Calculated properties

[GGA-PBEsol] GeSiO4 (space group Cmmm): V/N = 9 A^3/atom
[GGA-PBEsol] Nb3Cu (space group Cmmm): bulk modulus K = 176 GPa
[r²SCAN] tetragonal scheelite bismuth vanadate (space group I4_1/a), (001)-plane biaxial strain: +2% (remark: without LO-TO splitting): highest Γ-point phonon frequency = 812 cm^-1; vs measured: unstrained BiVO4 (monoclinic scheelite (clinobisvanite), C2/c): highest zone-centre phonon = 826 cm⁻¹ (powder, Raman spectroscopy)
[r²SCAN] Rb2TeF4Br2 (space group I4/mmm): V/N = 28 A^3/atom
[GGA-PBEsol] CdBe3S3Se (space group Pmm2), uniaxially strained by +1.5% along [100]: lowest optical phonon frequency at Γ (imaginary shown as negative) = 65.61 cm^-1
[PET-OMat-S (machine-learned potential)] Be3Hg2Se3Te2 (space group Cm): Voigt–Reuss–Hill shear modulus = 24.19 GPa, VRH-averaged elastic modulus E = 62.26 GPa, ν (Hill average) = 0.287, longitudinal sound speed in the polycrystalline material = 3.570 km/s, transverse wave speed cT in a polycrystalline solid = 1.951 km/s, Debye temperature from elastic constants = 224.4 K
[r2SCAN+rVV10] 1T-tantalum diselenide, uniaxial strain ∥ [1-100]: +2%, transverse dimensions constant: density of states within about 0.2 eV of the Fermi energy = 0.549 states/eV per atom, mean Fermi speed = 5.014 10⁵ m/s, strain energy = 3.955 meV per atom, σ (uniaxial, tension positive) = 2.656 GPa
[r2SCAN+rVV10+SOC] In2Ga2PAs3 (space group P3m1), uniaxially strained by +2.4% along [0001]: strain energy = 5.729 meV per atom, σ (uniaxial, tension positive) = 3.034 GPa